Simulation summary

formula; space group; method; remark; result; measured
α-quartz silicon(IV) oxide; -; PBE; -; calculated direct band gap 6.148 eV; SiO2 (P42/mnm): optical gap = 8.75 eV (single crystal, 290 K, optical absorption threshold)
boron nitride; P-6m2; r²SCAN+rVV10; without LO-TO splitting; highest-frequency Γ mode without LO–TO splitting 1367 cm^-1; BN (hexagonal, AA' stacking, P63/mmc): highest zone-centre phonon = 1367 cm⁻¹ (infrared spectroscopy)